DFT results

| Compound | Symmetry | Case | Method | Remark | Result | measured |
|---|---|---|---|---|---|---|
| Ga$_{2}$NP | P$\bar{6}$m2 | - | rev-vdW-DF2 | - | ΔE$_{f}$ 0.39 eV per atom | - |
| ordered Sn$_{0.1}$Si$_{0.9}$ | I$\bar{4}$m2 | - | PET-OMAD-S (machine-learned potential) | - | ΔE$_{f}$ 0.05 eV per atom | - |
| zinc-blende CuCl | F-43m | - | PBE | - | bulk modulus B$_{0}$ 49 GPa | bulk modulus 38.1 GPa (powder, high-pressure neutron diffraction) |
| CdHgZn3Te5 | Cm | - | PBEsol | - | a-axis length 22.90 Å; cell length b 4.403 Å; unit cell dimension c 6.259 Å; mass density 6.276 g/cm3; average nearest-neighbor distance ⟨d$_{NN}$⟩ 2.665 Å; β angle of the conventional unit cell 105.9 degrees | - |
| WSSe | - | sheet | PBE | doubtful | E$_{vac}$ − E$_{CBM}$ 3.36 eV | - |
| ordered LiCl$_{0.5}$I$_{0.5}$ | P3m1 | - | PBEsol | - | ΔE$_{f}$ -1.58 eV per atom | - |
| PbTiO3 | Amm2 | on the lattice of PbZrO3 | PBE | without LO-TO splitting | highest-frequency Γ mode without LO–TO splitting 631 cm^-1 | unstrained PbTiO3 (tetragonal, P4mm): highest zone-centre phonon 794 cm⁻¹ (single crystal, A1(LO3) mode, Raman) |
| Sr$_{2}$HfPbO$_{6}$ | P4/mmm | - | PBEsol | doubtful: it includes the strain energy of another functional's geometry | ΔE$_{f}$ -2.52 eV per atom | - |
| WTa$_{3}$O$_{8}$ | Pmmm | +1.6% [100] uniaxial strain | PBEsol | - | electronic density of states near the Fermi level (within about 0.4 eV) 0.466 states/eV per atom | - |
| K6TaNbO16 | C2 | - | SevenNet-l3i5 (machine-learned potential) | - | ΔE$_{f}$ -1.41 eV per atom | - |
| WMoS$_{2}$Se$_{2}$ | Pm | - | r²SCAN+D3(BJ) | - | calculated band-gap energy 0.88 eV | WMoS2Se2 (alloy, P63/mmc): optical gap 1.74 eV (nanostructure, UV-Vis absorbance) |
| Ru3Si | Fm-3m | - | r2SCAN | doubtful | volume 13.6 A^3/atom | - |
| fluorite HfH$_{2}$ | - | - | r2SCAN | - | electronic density of states near the Fermi level (within about 0.2 eV) 0.385 states/eV per atom; mean Fermi velocity ⟨v$_{F}$⟩ 2.936 10⁵ m/s | - |
| In$_{2}$AlAs$_{2}$Sb | Imm2 | - | r2SCAN | - | a-axis length 4.312 Å; cell length b 4.343 Å; unit cell dimension c 18.36 Å; mass density 5.101 g/cm3; average nearest-neighbor distance ⟨d$_{NN}$⟩ 2.606 Å | - |
| As2GaN3 | P3m1 | - | r2SCAN | doubtful: so small a gap may close between the k-points | calculated band-gap energy 0.09 eV | - |
| Ba3EuSi8 | Cmmm | - | PBEsol | - | calculated band-gap energy 0.00 eV | - |
| Ti$_{3}$O$_{5}$ | C2/m | - | PBEsol | - | volume 10.7 A^3/atom | volume 10.93 Å³/atom (diffraction) |
| cubic SrTiO$_{3}$ | - | +0.8% [111] uniaxial strain | PBEsol | - | strain energy per atom 0.634 meV per atom; applied uniaxial stress (σ > 0 for tension) 2.264 GPa | - |
| ZrSnTe$_{4}$ | - | two-dimensional crystal, -2% in-plane biaxial strain | revPBE | - | WF 5.03 eV | - |
| RuCoSi4 | R-3m | - | PBE | doubtful: it includes the strain energy of another functional's geometry | ΔE$_{f}$ -0.35 eV per atom | - |
| TaWMo$_{2}$C$_{4}$ | P$\bar{6}$m2 | - | LDA (VWN) | - | electronic density of states near the Fermi level (within about 0.2 eV) 0.304 states/eV per atom | - |
| Mg2GeSiN4 | Pc | +2.25% uniaxial strain along [100], other dimensions held | PET-OMat-S (machine-learned potential) | - | strain energy per atom 5.207 meV per atom; applied uniaxial stress (σ > 0 for tension) 6.460 GPa | - |
| MnGa2O4 | Fd-3m | - | PET-OMat-S (machine-learned potential) | - | softest optical mode frequency at q = 0 (negative if unstable) 126.8 cm^-1 | - |
| AgCuNiSn | R3m | 5 GPa | LDA | - | electronic density of states near the Fermi level (within about 0.2 eV) 0.411 states/eV per atom | - |
| Ti3GeO8 | Cmmm | - | PBE | - | volume 10.5 A^3/atom | - |
| SrMn$_{3}$V$_{4}$O$_{12}$ | Im$\bar{3}$ | - | PBE | - | ΔE$_{f}$ -2.20 eV per atom | - |
| ZnSiSe$_{3}$ | Cm | 1.5 GPa | rVV10 | - | hole conductivity effective mass (directional harmonic mean) 0.492 m0 | - |
| BaCdAsF | P4/nmm | +3% uniaxial strain along [001] | MACE-MPA-0 (machine-learned potential) | - | volume 25.0 A^3/atom | - |
| TaW3Se4Te4 | P3m1 | - | r²SCAN+rVV10 | - | ΔE$_{f}$ -0.39 eV per atom | - |
| MnFeCoNi$_{9}$ | Amm2 | - | PBEsol | - | magnetization M 1.11 μ_B/atom | - |
| SrCaTi2O6 | I-42m | - | r2SCAN | - | ΔE$_{f}$ -3.44 eV per atom | - |
| HgMnSi | F$\bar{4}$3m | - | PBE | not the ground state | maximum local spin moment 4.064 μ_B | - |